Crystal & Symmetry & Functional & Result & observed \\
\hline
monoclinic Cu2SiS3 & Cc & GW (G0W0@r2SCAN) & calculated lowest direct bandgap 1.924 eV & band gap 2.56 eV (powder) \\
Zn$_{2}$Hg$_{3}$CdS$_{6}$ & P3m1 & PBEsol & elastic tensor component C$_{33}$ 114.9 GPa; elastic tensor component C$_{44}$ 17.71 GPa; VRH Poisson's ratio 0.360; longitudinal acoustic velocity (polycrystalline average) 3.819 km s⁻¹; polycrystalline shear wave velocity 1.785 km s⁻¹; Debye temperature from elastic wave velocities 210.1 K & - \\
ZrHf$_{2}$C$_{2}$N & I4mm & r2SCAN & cell volume per atom 12.4 Å³ per atom & - \\
VHfF$_{6}$ & Fm-3m & LDA & largest local spin magnetic moment μ$_{spin}$ 2.560 μB & - \\